Computed values

PBE0 predicts that MnPS3 (C2/m) has a Mn spin moment of 4.47 Bohr magnetons. Measurements on it find an ordered moment of 4.43 μB (monoclinic layered, antiferromagnetic, for Mn, neutron powder diffraction).
r²SCAN+D4 predicts that Mn7SiO12 (I41/acd) has a Mn spin moment of 4.09 Bohr magnetons.
BLYP gives D019 Mn₃Ge a Mn spin moment of 1.98 Bohr magnetons. As measured, Mn3Ge (P63/mmc) has an ordered moment of 2.2 μB (for Mn, give or take 0.1, at 10 K, by polarised neutron diffraction, on a single crystal).
MS2 predicts that manganosite (MnO) has a Mn spin moment of 4.12 Bohr magnetons. As measured, it has an ordered moment of 5 μB (for Mn, neutron diffraction).
SCAN gives Ni2In-type MnPtGa a Mn spin moment of 4.01 Bohr magnetons.
PBE+U gives scacchite (MnCl₂) a Mn spin moment of 4.53 Bohr magnetons.
DFT-HSE06 gives half-Heusler MnIrSn a Mn spin moment of 4.20 Bohr magnetons.
AM05 gives cubic elpasolite Cs₂KMnF₆ a Mn spin moment of 3.15 Bohr magnetons.
SCAN predicts that rhodochrosite (MnCO₃) has a Mn spin moment of 4.25 Bohr magnetons. Experiment gives MnCO3 (R-3c) an ordered moment of 5 μB (calcite, for Mn).
SCAN predicts that MnGa₄ (#229) has a Mn spin moment of 1.68 Bohr magnetons. When MnGa4 (Im-3m) is measured, the ordered moment is 0.8 μB (cubic PtHg4 type, for Mn, 1.5 K, neutron powder diffraction).
r²SCANh gives Cu2Sb-type Mn₂Sb a Mn spin moment of 4.49 Bohr magnetons. Experiment gives it an ordered moment of 3.87 μB (single crystal, for Mn, single-crystal neutron diffraction extrapolated to 0 K).
DFT-PBEsol predicts that BaMn₂Sb₂ (#139) has a Mn spin moment of 3.49 Bohr magnetons. As measured, it has an ordered moment of 3.83 μB (tetragonal ThCr2Si2-type, single crystal, for Mn, 6 K, single-crystal neutron diffraction).